DFT results

When monoclinic ordered Sn0.5Si0.5Sb0.25P0.25As0.5 in C2 is calculated with DFT-PBEsol, the E_f is 0.10 eV atom⁻¹.
When rhombohedral Y2S2Se in R-3m is calculated with rMS-RPBEl (remark: doubtful: it includes the strain energy of another functional's geometry), the E_f is -1.98 eV atom⁻¹.
We ran PET-MAD-S 1.6 (machine-learned potential) on rhombohedral Ag2LiSbCl6 in R3 and found that its bulk elastic modulus is 30 GPa.
When hexagonal CoMn5 in P-62m is calculated with DFT-r2SCAN, the R(589 nm) is 71.43 % and the RI at 589 nm is 4.988.
When cubic argon in Fm-3m (2 GPa) is calculated with r2SCAN+D3(BJ), the average volume per atom is 28.8 A^3/atom.
When tetragonal Pd2PtLi in P4/mmm is calculated with DFT-r2SCAN, the bulk elastic modulus is 155 GPa.
We ran DFT-r2SCAN on Ga2AlB2As5 in Cm (+0.5% biaxial strain in the (010) plane) and found that its unit cell dimension a is 19.85 Å, its b-axis lattice constant is 3.732 Å, its lattice parameter c is 5.326 Å, its mass per unit volume is 4.913 g/cm3, its average nearest-neighbour interatomic distance is 2.223 Å and its smallest first-neighbour distance of boron is 2.101 Å.
When trigonal ordered Mg0.5Zn1.5CuSi in P3m1 is calculated with DFT-PBEsol, the average volume per atom is 14.9 A^3/atom.
When rhombohedral Ba2AsBr in R-3m is calculated with DFT-PBEsol, the average electron effective mass is 0.43 m_e.
When orthorhombic RuMn3Ti4 in Pmmm is calculated with MS-PBEl, the electronic density of states near the Fermi level (within about 0.2 eV) is 0.820 states/eV per atom, the spin polarization near the Fermi level is -67.04 % and the highest spin magnetic moment among all atomic sites is 1.143 μ_B.
We ran GW (G₀W₀@LDA) on tetragonal MgNaSb in P4/nmm and found that its computed band gap Eg is 1.65 eV.
We ran HSE06@PBE on orthorhombic Cs2Te3 in Cmc21 (-2% axial strain in the [100] direction) and found that its computed minimum direct energy gap is 1.201 eV.
We ran optB86b-vdW on tetragonal Bi2HgSn2 in I4/mmm and found that its electronic density of states near the Fermi level (within about 0.2 eV) is 0.340 states/eV per atom.
When C4H10N12O8 in C2/c is calculated with SCAN+rVV10, the computed minimum direct energy gap is 3.608 eV.
We ran DFT-r2SCAN on CdMoF6 in R-3 (+1.6% biaxial strain in the (0001) plane, other dimensions held) and found that its computed band gap Eg is 0.59 eV.
When orthorhombic PbRh2As in Pmc21 is calculated with rev-vdW-DF2 (remark: doubtful: it includes the strain energy of another functional's geometry), the E_f is -0.22 eV atom⁻¹.
When monoclinic Rb2N2F in C2/m is calculated with PET-MAD-S 1.6 (machine-learned potential), the softest optical mode frequency at q = 0 (negative if unstable) is 74.37 cm⁻¹.
When zinc aluminate spinel in Fd-3m (-1% axial strain in the [110] direction) is calculated with DFT-PBEsol, the average electron effective mass is 0.35 m_e.
When orthorhombic manganese tetraboride in Pnnm (+0.75% axial strain in the [100] direction) is calculated with PBEsol+DMFT, the largest long-lived d-shell local moment in the paramagnetic state is 0.448 μ_B, the max. d-shell μ_inst is 1.797 μ_B and the effective mass enhancement is 1.847.
When InSbSSe2 in P3m1 is calculated with MN15-L, the direction-averaged hole mass mh (harmonic mean) is 0.574 m_e.
We ran mBJ on trigonal barium zincate in P3121 ((10-10) in-plane biaxial strain of -0.8%) and found that its average electron effective mass is 0.46 m_e.
When TiCrSb in Pnma is calculated with PBEsol+DMFT, the largest long-lived d-shell local moment in the paramagnetic state is 1.281 μ_B, the max. d-shell μ_inst is 2.412 μ_B and the effective mass enhancement is 2.072.
We ran BLYP on tetragonal In2Sc6ON in P4/mmm and found that its average volume per atom is 18.4 A^3/atom.
When monoclinic C6ClI2N3O6 in C2 is calculated with rVV10 (remark: doubtful), the direction-averaged hole mass mh (harmonic mean) is 2.463 m_e.
We ran DFT-r2SCAN on monoclinic SnIn7Ir4Rh2 in Pm and found that its electronic density of states near the Fermi level (within about 0.4 eV) is 0.570 states/eV per atom.
We ran SevenNet-0 (machine-learned potential) on orthorhombic Al2Ga2B3N7 in Imm2 and found that its softest optical mode frequency at q = 0 (negative if unstable) is 112.4 cm⁻¹.
We ran DFT-PBEsol on tetragonal GaNiCoTa in P42/mmc and found that its average volume per atom is 12.8 A^3/atom.
We ran SevenNet-0 (machine-learned potential) on hexagonal Bi2ZnTi6 in P-62m and found that its G_VRH is 28.75 GPa, its VRH-averaged elastic modulus E is 79.38 GPa, its C11 is 156.1 GPa, its C12 is 98.85 GPa, its C13 is 98.83 GPa and its C33 is 113.7 GPa.
When tetragonal Y2SrCl8 in P4/mmm is calculated with DFT-PBEsol, the computed minimum direct energy gap is 3.132 eV.
We ran PET-MAD-S 1.6+D3(BJ) (machine-learned potential) on tetragonal carbon dioxide in P42/mnm (1.5 GPa) and found that its average volume per atom is 12.7 A^3/atom. Measurements on CO2 (Pa-3) at ambient pressure find a volume of 14.82 Å³/atom (150 K, diffraction).
When alpha-Ta3Ge ((001) in-plane biaxial strain of +3%) is calculated with PET-OMAD-S (machine-learned potential), the average volume per atom is 17.6 A^3/atom.
When rhombohedral magnesium selenide in R-3m is calculated with vdW-DF-cx, the average electron effective mass is 0.24 m_e.